BaNi2As2 [C2/m], -1% biaxial strain in the (001) plane / CHGNet 0.3.0 (machine-learned potential) / V/N 20 Å³/atom
Zr3Si3N8 [#146], +1.2% biaxial strain in the (0001) plane / DFT-PBEsol / ΔE vs. the undeformed cell 3.170 meV/atom / direction-averaged in-plane stress σip (positive for tension) 3.543 GPa
1T-SnS2, +2% biaxial strain in the (0001) plane / PBEsol+D3 / V/N 22 Å³/atom
Ga3Al2P4As [#8], +3% uniaxial strain along [001], other dimensions held / DFT (LDA) (remark: doubtful) / electron effective mass m* 0.36 m_0
ordered Cd0.6Zn0.4S [#160], +1% uniaxial strain along [11-20] / PET-OMat-S (machine-learned potential) / V/N 24 Å³/atom
SnSi5 [#119] / GW (G0W0@PBE) / calculated Eg^dir 0.792 eV
Ba2MnIr4Ge4 [#63] / DFT-PBE / V/N 21 Å³/atom
BaTiO3 [Amm2], at 5 GPa / DFT-PBEsol / maximum first-shell bond length around barium 2.839 angstrom / volume change -3.414 %
MnAu [Pm-3m] / DFT (LDA) (remark: not the ground state) / K0 155 GPa
PtSn2 [P-3m1] / DFT-PBE / electronic density of states near the Fermi level (within about 0.2 eV) 0.454 states/eV per atom / average vF 9.527 10⁵ m/s
AuGaC2O6 [R-3] / DFT-PBE (remark: doubtful) / reciprocal of the direction-averaged inverse hole effective mass 2.832 m_0
ZnHfO3 [#161], +1% biaxial strain in the (11-20) plane / DFT-PBEsol / electron effective mass m* 0.37 m_0
ScTaO4 [#14], -1.2% biaxial strain in the (001) plane / DFT-PBE / maximum first-shell bond length around scandium 2.211 angstrom / strain component in the direction normal to (001) 1.131 %
KC8 [#70] / DFT (r2SCAN) / calculated band gap 0.0 eV [expt.: band gap 0 eV (a metal, no gap)]
NbW3S4Se4 [Pm], +1.5% uniaxial strain along [010], other dimensions held / GFN1-xTB (tight binding) / electronic density of states near the Fermi level (within about 0.4 eV) 0.310 states/eV per atom / ΔE vs. the undeformed cell 1.961 meV/atom / uniaxial stress (+ tensile, − compressive) 2.284 GPa
Sc2ZrAs2Se2 [#47] / PET-OMAD-S (machine-learned potential) / K0 86 GPa
B2Al3As3Sb2 [#160] / MACE-MPA-0 (machine-learned potential) / G_VRH 31.35 GPa / aggregate Young's modulus Y (VRH) 82.93 GPa / single-crystal elastic constant C11 117.5 GPa / single-crystal elastic constant C12 54.75 GPa / single-crystal elastic constant C13 52.35 GPa / single-crystal elastic constant C33 151.7 GPa
VMoO5 [#85] / rev-vdW-DF2 / electronic density of states near the Fermi level (within about 0.4 eV) 0.223 states/eV per atom / spin polarisation near the Fermi level 25.16 % / highest spin moment of any atom 0.606 μ_B [expt.: ordered moment 0.41 μB (for V, 2 K, neutron powder diffraction)]
Ba3Zr2HfO9 [#164] / DFT-PBE / electron effective mass m* 0.51 m_0
ordered Ga0.8Al0.2N [#119] / DFT-PBEsol / reciprocal of the direction-averaged inverse hole effective mass 0.427 m_0
Sr2ZrRuO6 [#87] / SevenNet-0 (machine-learned potential) / formation enthalpy -2.5 eV/atom
ordered Sc0.75In0.25N [#65] / hybrid DFT (HSE06) / calculated Eg^dir 1.881 eV
Ta3N5 [#44], +3% biaxial strain in the (001) plane, other dimensions held / DFT (r2SCAN) / direction-averaged in-plane stress σip (positive for tension) 15.32 GPa
Cd3ZnSe2Te2 [#8] / DFT-PBE / electron effective mass m* 0.05 m_0